Computed values

Within PBEsol, Sn3Ce (space group Pm-3m, #221) (remark: in its own antiferromagnetic order) is found to have a magnetic moment of 0.0 μB/atom.
FeB-type YPt (space group Pnma) was studied in HSE06, where its a equals 7.230 Å, its lattice parameter b equals 4.378 Å and its lattice parameter c equals 5.626 Å.
calcite-type magnesium carbonate was studied in LAK, where its ΔEf equals -2.2 eV atom⁻¹. When it is measured, the formation enthalpy is -1095.8 kJ/mol (magnesite, 298.15 K).
Al2Co3Si3O12 garnet was studied in HSE06+D3 (remark: D3 may have made this false), where its computed energy band gap equals 5.1 eV.
vulcanite copper monotelluride was studied in vdW-DF2, where its longitudinal sound speed equals 2.15 km s⁻¹, its shear wave velocity equals 1.07 km s⁻¹ and its Debye characteristic temperature equals 111 K.
rhombohedral bismuth triiodide was studied in PBE, where its atomic volume equals 52 Å^3/atom. Experimentally, it has a volume of 42.23 Å³/atom (diffraction).
TlCr5Se8 (space group C2/m) was studied in PBE+U, where its atomic volume equals 23 Å^3/atom. Experiment gives it a volume of 20.76 Å³/atom (diffraction).
cubic boron arsenide was studied in r2SCANh, where its a equals 4.774 Å. In experiments on it, a = 4.78 Å (zincblende, 298 K).
Within MS2, copper cobalt tin sulfide (Cu2CoSnS4) (space group I-42m, #121) (remark: in its own antiferromagnetic order) is found to have a magnetic moment of 0.0 μB/atom.
Within PBE0, neodymium(III) telluride (Nd2Te3) (space group Pnma, #62) (on the r2SCAN+rVV10 structure) (remark: 4f levels left out) is found to have a computed energy band gap of 1.0 eV. As measured, Nd2Te3 (phase not stated) has a band gap of 0.8 eV.
TaTlS3 (space group Pnma, #62) was studied in HSE06, corrected for spin-orbit coupling, where its ΔEf equals -0.9 eV atom⁻¹.
Within vdW-DF-cx, C15 ZrCo2 (space group Fd-3m) is found to have an atomic volume of 13 Å^3/atom. Experimentally, it has a volume of 13.89 Å³/atom (diffraction).
perovskite neodymium scandate (on the r2SCAN structure) was studied in PBE0 (remark: 4f levels left out), where its computed Eg (direct) equals 6.91 eV. As measured, NdScO3 (Pnma) has a band gap of 5.52 eV (film, ellipsometry).
Within PBEsol, BiCuOSe (space group P4/nmm) is found to have an a of 3.895 Å and a lattice parameter c of 8.897 Å. Experimentally, it has a = 3.927, c = 8.929 Å (ZrCuSiAs type).
antimony sulfobromide (SbSBr) (space group Pnma, #62) was studied in AM05 (remark: it relaxed far from the starting structure), where its atomic volume equals 30 Å^3/atom. In the lab, SbSBr (Pnma) shows a volume of 26.18 Å³/atom (diffraction).
CsCl-type IrLu was studied in vdW-DF2, where its magnetic moment equals 0.0 μB/atom.
Within r2SCAN+rVV10, TiBe12 (space group I4/mmm) is found to have an isotropic modulus of rigidity of 145 GPa, a Young's modulus (isotropic average) of 317 GPa, a Poisson's ratio of a randomly oriented polycrystal of 0.0923, an elastic modulus C11 of 372 GPa, an elastic modulus C12 of -6.0 GPa and an elastic modulus C13 of 31.3 GPa. As measured, it has a shear modulus of 128 GPa (D2b), a Young's modulus of 282 GPa (D2b) and a Poisson's ratio of 0.099 (D2b).
Within optB88-vdW, ZnB12O24H10 (space group P21/c, #14) is found to have a ΔEf of -2.1 eV atom⁻¹.
schreibersite (triiron phosphide) was studied in MS2, where its spin moment per Fe atom equals 2.30 Bohr magnetons. As measured, it has an ordered moment of 1.25 μB (for Fe, neutron diffraction).
Cd2SnO4 (space group Pbam) was studied in revPBE+D3, where its atomic volume equals 13 Å^3/atom. Experiment gives it a volume of 12.51 Å³/atom (diffraction).
alpha-aluminium oxyhydroxide was studied in r2SCANh, where its a equals 9.388 Å, its lattice parameter b equals 2.836 Å and its lattice parameter c equals 4.393 Å. Experiment gives it a = 9.425, b = 2.845, c = 4.401 Å (diffraction, on the paper's own axes).
selenium dioxide (SeO2) (space group P42/mbc, #135) was studied in r²SCAN, where its ΔEf equals -0.7 eV atom⁻¹. In experiments on SeO2 (P42/mbc), the formation enthalpy is -56.36 kcal/mol, or -0.8147 eV/atom (291 K).
Within PBE+D3, MnPSe3 (space group R-3) (remark: D3 may have made this false; in its own antiferromagnetic order) is found to have a magnetic moment of 0.0 μB/atom.
Within PBE, KH3Se2O6 (space group Pbcn) is found to have an a of 16.558 Å, a lattice parameter b of 6.569 Å and a lattice parameter c of 6.570 Å.
pyrite-type osmium diselenide was studied in r²SCAN, where its ΔEf equals -0.3 eV atom⁻¹. Experiment gives OsSe2 (Pa-3) a formation enthalpy of -120.1 kJ/mol (298.15 K).
eta-Sn4Au (space group Ccce, #68) was studied in B3LYP, where its ΔEf equals 0.1 eV atom⁻¹. Experiment gives Sn4Au (phase not stated) a formation enthalpy of -9.25 kcal/mol, or -0.0802 eV/atom (298.15 K).
zinc-blende InAs (space group F-43m) was studied in revTPSS, where its longitudinal sound speed equals 3.95 km s⁻¹, its shear wave velocity equals 2.14 km s⁻¹ and its Debye characteristic temperature equals 231 K. In experiments on it, the longitudinal speed of sound is 4.2 km/s, the transverse speed of sound is 2.35 km/s and the Debye temperature is 249 K (sphalerite, 0 K).
kyawthuite (BiSbO4) (space group C2/c) was studied in vdW-DF-cx, where its computed energy band gap equals 2.8 eV.
alpha-tin monoselenide was studied in r²SCAN, where its cohesive energy (Ec) equals 3.33 eV atom⁻¹. Experiment gives it a cohesive energy of 619 kJ/mol (heats of formation).
c-boron nitride was studied in PBEsol, where its isotropic modulus of rigidity equals 388 GPa, its Young's modulus (isotropic average) equals 872 GPa, its Poisson's ratio of a randomly oriented polycrystal equals 0.123, its elastic modulus C11 equals 793 GPa, its elastic modulus C12 equals 183 GPa and its elastic modulus C13 equals 183 GPa. As measured, BN (F-43m) has a shear modulus of 410 GPa (zincblende, ceramic, resonance ultrasound spectroscopy with micromechanics correction), a Young's modulus of 900 GPa (cubic), a Poisson's ratio of 0.12 (cubic), a C11 of 820 GPa (cubic, 298 K) and a C12 of 190 GPa (cubic (c-BN)).
Within HSE06, B2 PdAl (space group Pm-3m) is found to have an a of 3.053 Å. Experiment gives it a = 3.036 Å (CsCl type, high-temperature phase).
Ta4Na2O11 (space group R-3c, #167) was studied in B3LYP, where its computed energy band gap equals 5.3 eV. Experimentally, it has a band gap of 4.3 eV (powder).